First-principles data

palladium telluride (PdTe2) (space group Pa-3, no. 205) / r²SCAN / K0: 76 GPa; vs measured: PdTe2 (trigonal CdI2 type, P-3m1): bulk modulus 102 GPa (high-pressure X-ray diffraction)
indium zirconium nitride (InZrN) (space group Pnma, no. 62) / r²SCAN / volume per atom: 20 Å3/atom
MgBe3TiB3P3O18 (space group P-6c2, no. 188) / HSE / calculated smallest direct gap: 4.27 eV / density: 2.71 g cm⁻³ / energy relative to competing phases: 50 meV per atom
intermetallic WMnIr2 (space group Pmm2, no. 25) / r²SCAN / K0: 275 GPa
K2Hg3Sn2 (space group R-3m), (10-17) surface / r²SCAN+rVV10 / surface energy γ: 0.3 J/m2
Sr2YPbN (space group P4/mmm) / r²SCAN+rVV10 / enthalpy of formation: -1.0 eV atom⁻¹
LuVSi (space group P-62m), double counting: fixed, bands: r2scan, kelvin: 600 / r²SCAN+DMFT at 600 K with a fixed double counting, paramagnetic / gap in the paramagnetic DMFT spectral function: 0.0 eV / max. long-lived local moment mz (DMFT, PM phase): 0.91 μ_B / largest equal-time local moment along one axis in DMFT: 2.16 μ_B
VCuSi (space group P4/nmm) / r²SCAN / enthalpy of formation: -0.3 eV atom⁻¹
silver bromide (AgBr) (space group P-421m, no. 113) / AFQMC on cohesion (with the RPA's size correction) / E_coh (AFQMC): 2.62 eV atom⁻¹ / relative correlation contribution to the cohesive energy: 43 %; vs measured: AgBr (Fm-3m): cohesive energy 477 kJ/mol (heats of formation)
antifluorite K2O / r²SCAN / density: 2.43 g cm⁻³ / energy relative to competing phases: -194 meV per atom / E_coh per atom: 2.68 eV atom⁻¹; vs measured: density 2.32 g/cm³ (cubic, 293 K, listed as specific gravity), cohesive energy 185 kcal/mol (298 K)
In2GaTe4Br (space group C2, no. 5) / r²SCAN+rVV10 / enthalpy of formation: -0.5 eV atom⁻¹
Mn3Si6O16 (space group P-1, no. 2) / r²SCAN+U+rVV10 / K0: 67 GPa
intermetallic TiNb (space group P-3c1, no. 165) / r²SCAN / density: 6.58 g cm⁻³ / E_coh per atom: 5.43 eV atom⁻¹ / total DOS at the Fermi energy: 1.465 per eV per atom
rhodium vanadium sulfide (RhVS4) (space group P-1, no. 2) / r²SCAN+rVV10 / magnetization M: 0.0 μ_B/atom
bismuth titanium oxide (BiTi2O6) (space group P-1, no. 2) / r²SCAN+rVV10 / density: 6.04 g cm⁻³ / energy relative to competing phases: 18 meV per atom / E_coh per atom: 5.92 eV atom⁻¹
Bi7CoO6(BO3)4 (space group P1, no. 1) / r²SCAN+rVV10 / K0: 40 GPa
intermetallic Ba2AgAu6 (space group C2, no. 5) / r²SCAN / enthalpy of formation: -0.6 eV atom⁻¹
HgNi3O4 (space group P-3m1) / r²SCANh / enthalpy of formation: -1.2 eV atom⁻¹
MnGeO2(BO3) (space group P-1) / r²SCAN+U (remark: the magnetic order is undecided) / magnetization M: 0.5 μ_B/atom
niobium chromium carbide (NbCr4C3) (space group R-3m, no. 166) / r²SCAN / K0: 139 GPa
silver beryllium tin sulfide (Ag2Be2SnS5) (space group P21, no. 4) / r²SCAN+rVV10 / density: 4.40 g cm⁻³ / energy relative to competing phases: 49 meV per atom / E_coh per atom: 3.94 eV atom⁻¹
magnesium iridium oxide (Mg2IrO4) (space group Imma, no. 74), spin polarisation off / r²SCAN / volume per atom: 11 Å3/atom
intermetallic Co4Ni8Zn3Ga (space group Pm-3m, no. 221) / r²SCAN / energy change from FM to the most stable non-FM ordering: 5 meV per magnetic atom
YNb3C3 (space group Pm-3m) / r²SCAN / enthalpy of formation: -0.2 eV atom⁻¹